Computed values

GGA-PBE predicts that GeSi3C6 (space group Cm) has a volume of 10 Å³ per atom.
PET-MAD-S 1.6 (machine-learned potential) predicts that MgZn₂O₃ (magnesium zinc oxide) (space group P3̄m1) (at a pressure of 6 GPa) has a volume of 9 Å³ per atom.
SCAN gives CrCS (space group Pmn21) (+1.6% biaxial strain in the (001) plane) a volume of 12 Å³ per atom.
GGA-PBE gives ScInO₃ (scandium indium oxide) (space group R3c) a volume of 13 Å³ per atom.
GGA-PBEsol gives antifluorite Mg₂Pb (-1% [110] uniaxial strain) a volume of 26 Å³ per atom. Experiment gives unstrained Mg2Pb (Fm-3m) a volume of 26.38 Å³/atom (293 K, diffraction).
SevenNet-0 (machine-learned potential) gives BaTi₂O₅ (barium titanium oxide) (space group C2/m) (+3% (001) biaxial strain) a volume of 13 Å³ per atom. As measured, unstrained BaTi2O5 (C2/m) has a volume of 12.68 Å³/atom (diffraction).
GGA-PBEsol predicts that YLuTa₂O₈ (yttrium lutetium tantalum oxide) (space group P2) has a volume of 12 Å³ per atom.
GFN1-xTB (tight binding) predicts that SSeW (space group P3m1) (+0.75% [112̄0] uniaxial strain) has a volume of 18 Å³ per atom.
GGA-PBE gives SnZn₃Te₄ (tin zinc telluride) (space group P4/mmm) (at a pressure of 4 GPa) a volume of 25 Å³ per atom.
GGA-PBE predicts that Ge₂SiSn (space group R3m) has a volume of 26 Å³ per atom.
optB88-vdW gives PtS₂Se₂Sn (space group P2/m) a volume of 23 Å³ per atom.
GFN1-xTB (tight binding) gives Co₄GeSi₃ (space group R3) (at a pressure of 3 GPa) a volume of 11 Å³ per atom.
PET-OMAD-S (machine-learned potential) gives CaGaGeH (space group P3m1) a volume of 17 Å³ per atom. Measurements on it find a volume of 17.90 Å³/atom (diffraction).
PET-MAD-S 1.6 (machine-learned potential) gives CdZnSe₂ (cadmium zinc selenide) (space group P3m1) (at a pressure of 4 GPa) a volume of 24 Å³ per atom.
SevenNet-l3i5 (machine-learned potential) gives Ti₃Ni₃Ga₂B (titanium nickel gallium boride) (space group Amm2) (+2% (001) biaxial strain) (remark: doubtful: it relaxed to a cell whose proportions differ from the given one's by over 8%) a volume of 13 Å³ per atom.
GGA-PBEsol gives NaIO2Br2 (space group Cmcm) a volume of 26 Å³ per atom.
GGA-PBE gives Rb₃Na₂Br₅ (rubidium sodium bromide) (space group I4/mmm) (+1.5% (001) biaxial strain) a volume of 39 Å³ per atom.
GGA-PBEsol gives Zr4Al3C6 (space group P63/mmc) a volume of 12 Å³ per atom.
MACE-MPA-0 (machine-learned potential) predicts that AlBInN₃ (space group P2₁) has a volume of 10 Å³ per atom.
r2SCAN meta-GGA gives CuAu-ordered AlAs₂Ga (-1% [100] uniaxial strain) a volume of 23 Å³ per atom.
GGA-PBE predicts that W₂MoO₉ (tungsten molybdenum oxide) (space group P3̄m1) (+2.4% (0001) biaxial strain) has a volume of 14 Å³ per atom.
GGA-PBEsol gives Mg₂CdZn₃O₆ (magnesium cadmium zinc oxide) (space group Cm) (+1% (001) biaxial strain) a volume of 13 Å³ per atom.
GGA-PBE predicts that SnGe₃ (tin germanide) (space group P6₃mc) (+3% [0001] uniaxial strain) has a volume of 27 Å³ per atom.
PBE+D3 predicts that LiBiO₃ (lithium bismuth oxide) (space group R3̄) has a volume of 13 Å³ per atom.